Calculations on the (001) Fe2CoPt surface [Cmcm] (4.1 Å thick layer) with PBEsol yield a work function φ of 4.9 eV.
Calculations on Al2NP [R-3m] with PBEsol yield a ΔHf of -0.5 eV atom⁻¹.
Calculations on Zr_Ta in scandium tantalate [I41md] (1/6 substitution) with PBEsol yield a unit-cell parameter a of 6.750 angstrom, a lattice parameter c of 6.301 angstrom, a ⟨dNN⟩ (dopant site, 6-fold coordination) of 2.091 angstrom and a volumetric strain based on volume per atom of 1.174 %.
With PBEsol, we obtain for AgBi2S3Br [P21/m] a bulk modulus B0 of 57 GPa.
Calculations on rock-salt scandium nitride with r2SCAN yield a volume of 11 Å^3/atom. Measurements on ScN (Fm-3m) find a volume of 10.94 Å³/atom (diffraction).
With r2SCAN, we obtain for tantalum pentoxide [Cmmm] a ΔHf of -3.1 eV atom⁻¹. In the lab, Ta2O5 (phase not stated) shows a formation enthalpy of -2090 kJ/mol (298 K).
Calculations on Sb_Se in ordered CdS0.5Se0.5 [P-4m2] (1/8 substitution) with PBEsol yield a substitution energy of 2.4 eV.
Calculations on the (11-20) ordered Hg0.5Zn0.5Te surface [R3m] (6.7 Å thick layer) with HSE06 yield a valence band maximum below the vacuum level of 5.5 eV.